chalcopyrite CdGeAs$_2$; HSE06@PBE; computed smallest direct gap 0.245 eV; vs measured: band gap 0.53 eV (chalcopyrite, 298 K)
WS$_2$, 2D sheet, uniaxially strained in-plane by +1.6%, normal to a shortest lattice vector; HSE06@PBE; computed smallest direct gap 2.237 eV
Ca2ZrTiO6 (Amm2); r²SCAN+rVV10; computed smallest direct gap 3.800 eV
vacancy-ordered double perovskite PtCs$_2$Cl$_6$; DFT (PBEsol); computed smallest direct gap 1.957 eV; vs measured: optical gap 2.16 eV (powder)
GaSc$_3$O$_6$ (R3); RPBE; computed smallest direct gap 4.342 eV
Ga$_2$SeS, 2D sheet, in-plane ε$_{xx}$ = ε$_{yy}$ = +1%; HSE03; computed smallest direct gap 2.965 eV
SrAs$_2$O$_6$ (P$\bar{3}$1m); GW (G₀W₀@PBE); computed smallest direct gap 5.742 eV
CuAu-type GaInAs$_2$, under 4.5 GPa; HSE06 hybrid DFT; computed smallest direct gap 1.138 eV; vs measured: Ga0.5In0.5As (alloy, F-43m): band gap 0.72 eV (polycrystal, 300 K, direct, n = 5e16 to 2.5e18 cm-3, photoconductivity)
InCo$_4$AuS$_8$ (F$\bar{4}$3m), under 4 GPa; WC; computed smallest direct gap 0.559 eV
MgB$_2$H$_8$ (P$\bar{3}$m1); PBE0@PBE; computed smallest direct gap 6.870 eV
CaF2 (Fm-3m), +2.4% biaxial strain in the (001) plane; rev-vdW-DF2; computed smallest direct gap 6.894 eV; vs measured: unstrained CaF2 (fluorite, Fm-3m): smallest direct gap 11.7 eV (single crystal, Γ15-Γ1 interband transition, above exciton peak, reflection spectra)
SnGe$_2$SiO$_8$ (P3m1); DFT-LDA; computed smallest direct gap 2.626 eV